Calculated properties

formula, symmetry, case, method, theoretical E_gap [eV], observed
Hf3As4, C2/m, -, r2SCAN, 0.00, -
Cu6TaVTe8, P-4m2, -, HSE06, 1.45, -
C14H12Br4, P-1, pressurized to 1.5 GPa, PBEsol0, 3.82, -
NbSe, Cmcm, using the VSe cell parameters, HSE06, 0.00, -
LiNaPb2Cl6, R3, R3 order with 100% unlike pairs, HSE06, 4.78, -
In4PAsSb2, Fmm2, -, HSE06, 0.24, -
W5Mn3, P4/mmm, -, PBEsol, 0.00, -
CaCo2As2, I4/mmm, using the YCo2As2 cell parameters, r2SCAN, 0.00, -
UWN4, P4/mmm, (001)-plane biaxial strain: +1%, HSE06, 0.00, -
cubic Laves phase Au2Pb, -, (001)-plane biaxial strain: -0.5%, PBEsol, 0.00, "unstrained Au2Pb (Fd-3m): band gap = 0 eV (a metal, no gap)"
CaAg2GeS4, I-42m, -, HSE06, 1.09, -
Ca2TiO4, I4/mmm, -, DD-RSH-CAM, 4.68, -
HfAl2F8, C2/m, -, GW (G₀W₀@r2SCAN), 6.14, -
Ti6TeS, Pm, -, HISS+SOC, 0.00, -
C46H26Br6N8O12, P-1, pressurized to 3 GPa, r2SCAN0, 2.98, -
SrPbW2O8, I-4, -, TPSS, 3.48, -
MgSc2Fe, P4/mmm, +2% biaxial strain in the (001) plane, r2SCAN, 0.00, -
Hf2TiNi4Ge4, Immm, uniaxially strained by +1.6% along [010], HSE06, 0.00, -
SrCaBi4O8, Cm, -, HSE06+D3, 3.90, -
N, P63/mmc, -, rev-vdW-DF2, 6.89, "N2 (Pa-3): optical gap = 8.5 eV (film, 6 K, VUV absorption)"
MgPb3S2SeTe, I4mm, uniaxially strained by +0.8% along [110], r2SCAN0, 2.06, -
Na2GeSSe2, Cmc21, on the lattice of Ag2GeSSe2, vdW-DF, 1.99, -
Nb6Sn2As, P-62m, -, HSEsol, 0.00, -
Al7P3AsSb3, Imm2, -, PBEsol, 0.00, -
Ni3Pt4Cu, P4/mmm, -, optB88-vdW, 0.00, -
NiCuAl4, C2/m, -, HSE12s, 0.00, -
CeNi2P2, I4/mmm, "(100) biaxial strain, ε∥ = +1.6%, ε⊥ = 0", PBEsol, 0.00, -
CaMg2S3, C2/c, -, optB88-vdW, 3.34, -
Hg3STe2, Imm2, using the Cd3STe2 cell parameters, HSE06, 0.00, -
WMo3Se8, P-6m2, -2% biaxial strain in the (0001) plane, HSE06+D3, 1.47, -
C2H6Mg, P21/c, -, rVV10, 2.51, -
Gd4PtHg2Ga, Pmmm, -, HSE06, 0.00, -